DFT results

Calculations on CoPd3 (space group Pmmn) (spins parallel) with r2SCAN-L yield a mean density of states in a window of roughly ±0.4 eV centred on E_F of 1.105 states/eV per atom, a degree of spin polarisation around E_F of -58.58 % and a maximum local spin moment of 2.132 μ_B. Experiment gives CoPd3 (alloy, Fm-3m) an ordered moment of 2 μB (for Co, neutron diffuse scattering). With r2SCAN, we obtain for ZrMnCoSn (space group F4̄3m) a Hill-averaged shear modulus G_H of 105.4 GPa, a modulus of elasticity (Hill average) of 263.9 GPa, a C11 of 319.8 GPa, a C12 of 105.7 GPa and a C44 of 104.4 GPa. With LDA, we obtain for Sc₂TiCu (space group P4/mmm) (under uniaxial strain of -0.5% in the [001] direction) a mean density of states in a window of roughly ±0.2 eV centred on E_F of 1.178 states/eV per atom and an average electron speed at the Fermi level of 2.400 10⁵ m/s. With r2SCANh, we obtain for Mg₂Ge₂SbPAs₂ (space group P1) (using the Mg₂Sn₂SbPAs₂ cell parameters) a computed bandgap energy of 0.95 eV. Calculations on Co₃Cu (space group P6₃/mmc) with PBEsol yield a magnetic moment per atom of 1.27 μ_B/atom. With SevenNet-0 (machine-learned potential), we obtain for La₄Ni₆Pt₂SiGe₇ (space group I4̄2m) a Hill-averaged shear modulus G_H of 28.58 GPa, a modulus of elasticity (Hill average) of 79.29 GPa, a C11 of 142.4 GPa, a C12 of 95.07 GPa, a C13 of 104.8 GPa and a C33 of 171.2 GPa. Calculations on Pb₃Sn₂Se₅ (space group I4/mmm) with MS2 yield an atomic volume of 27.8 Å^3/atom. Calculations on VMo₂ (space group P3̄m1) with GW (G0W0@PBEsol) yield a mean density of states in a window of roughly ±0.2 eV centred on E_F of 0.606 states/eV per atom and an average electron speed at the Fermi level of 5.180 10⁵ m/s. Calculations on ZrVS₂Se₂ (space group P6̄m2) with r2SCAN+rVV10 (remark: doubtful: it includes the strain energy of another functional's geometry) yield a formation enthalpy of -1.11 eV atom⁻¹. With HSE06, we obtain for MgHgZnCdS₄ (space group Cm) an effective mass of electrons of 0.18 m_e. Calculations on Pd₂AuTe₆ (space group P3̄1c) with r2SCAN yield a formation enthalpy of -0.24 eV atom⁻¹. With r2SCAN, we obtain for NaLuTe2 (space group P63/mmc) a computed bandgap energy of 1.54 eV. Calculations on ZrTiIr₄Cu₂ (space group P4/mmm) (at 8 GPa) with SOGGA yield a mean density of states in a window of roughly ±0.4 eV centred on E_F of 0.708 states/eV per atom. With PBEsol+SOC, we obtain for LuCu6Se8 (space group Fm-3m) a computed bandgap energy of 0.00 eV. With PBEsol, we obtain for NbSCl₂ (space group C2) an effective mass of electrons of 1.77 m_e. With PBEsol, we obtain for Ruddlesden-Popper K₃Zn₂F₇ a strong-absorption edge at α = 10 × 10⁴ cm⁻¹ of 5.971 eV, an optical reflectivity at a wavelength of 589 nm of 4.456 %, a RI at 589 nm of 1.535, an extinction coefficient at 589 nm of 0.000, a RI at 193 nm of 1.766 and an extinction coefficient at 193 nm of 0.245. With M11-L, we obtain for Mo₂ReS₄Se₂ (space group Cm) (at 1 GPa) a mean density of states in a window of roughly ±0.2 eV centred on E_F of 0.356 states/eV per atom. With LDA, we obtain for NiPd2Fe (space group P4/mmm) (+2% biaxial strain in the (001) plane, other dimensions held) a mean density of states in a window of roughly ±0.2 eV centred on E_F of 0.888 states/eV per atom, an average electron speed at the Fermi level of 2.661 10⁵ m/s, a degree of spin polarisation around E_F of -65.40 %, a maximum local spin moment of 3.055 μ_B, a spin-orbit-induced magnetic anisotropy energy (positive for an easy axis) of -0.055 meV/atom and a MCA energy density (+ easy axis, − easy plane) of -0.650 MJ/m³. Calculations on COS (space group R3m) with PET-OMat-S+D3(BJ) (machine-learned potential) yield an atomic volume of 21.2 Å^3/atom. Calculations on Ti₂Zr₂CN₃ (space group R3̄m) with r2SCAN yield a formation enthalpy of -1.70 eV atom⁻¹. With LAK, we obtain for CsRb₂Ag₃As₂ (space group R3̄m) (-3% (0001) biaxial strain) a computed bandgap energy of 1.58 eV. Calculations on Ti₂CoPd₂Si₄ (space group P3̄m1) with LDA yield a formation enthalpy of -0.52 eV atom⁻¹. Calculations on CuAu-ordered CuInS₂ (space group P4̄m2) (+1.6% (001) biaxial strain) with HSE06 yield a computed direct gap E_g,dir of 1.125 eV, an optical transition energy (median) of 6.361 eV, a strain energy per atom of 2.297 meV/atom and a mean in-plane stress σ_∥ (positive = tensile) of 1.147 GPa. Experiment gives unstrained CuInS2 (I-42d) a band gap of 1.5 eV (optical absorption and thermoreflectance). With PBEsol, we obtain for Li₂HgGeS₃Se (space group Cm) (remark: without LO-TO splitting) a highest-frequency Γ mode without LO–TO splitting of 399 cm^-1. Calculations on WS₃ (space group P1̄) with HSE06+D3(BJ) yield a mean density of states in a window of roughly ±0.4 eV centred on E_F of 0.117 states/eV per atom. With HISS, we obtain for SiSe₂ (space group C222₁) an effective mass of electrons of 0.92 m_e. With PBEsol, we obtain for GaPbIO₆ (space group P312) a direction-averaged hole mass m_h (harmonic mean) of 0.633 m_e, a Hill-averaged shear modulus G_H of 44.85 GPa, a modulus of elasticity (Hill average) of 117.5 GPa, a C11 of 210.6 GPa and a C12 of 104.4 GPa. Calculations on Ta₃SiC (space group Cmcm) with rVV10 (remark: doubtful: it includes the strain energy of another functional's geometry) yield a formation enthalpy of -0.53 eV atom⁻¹. Calculations on Sc₃GaAl₄N₈ (space group Cm) (+2% (010) biaxial strain, out-of-plane dimension fixed) with PBEsol yield a strain energy per atom of 10.51 meV/atom and a mean in-plane stress σ_∥ (positive = tensile) of 7.119 GPa. Calculations on NbW₃Se₆Te₂ (space group P6̄m2) with PBEsol+DMFT yield a largest persistent d-electron local moment in the paramagnet of 0.270 μ_B, an instantaneous d-shell moment (maximum over sites) of 1.755 μ_B and a quasiparticle mass enhancement of 1.129. With r2SCAN, we obtain for Sr₂CuO₃ (space group Immm) (+3% (100) biaxial strain) a length of lattice vector a of 3.457 Å, a unit-cell parameter b of 4.052 Å, a unit-cell parameter c of 13.00 Å, a calculated density of 5.229 g/cm3, a mean NN distance of 2.176 Å and a minimum first-shell distance around Sr of 2.565 Å. As measured, Sr2CuO3 (Immm) has a = 3.503, b = 3.916, c = 12.716 Å (diffraction, on the paper's own axes). Calculations on zinc-blende CdSe (space group F4̄3m) with RPA@r2SCAN yield a ΔE relative to the NiAs-type structure of -115.9 meV/atom.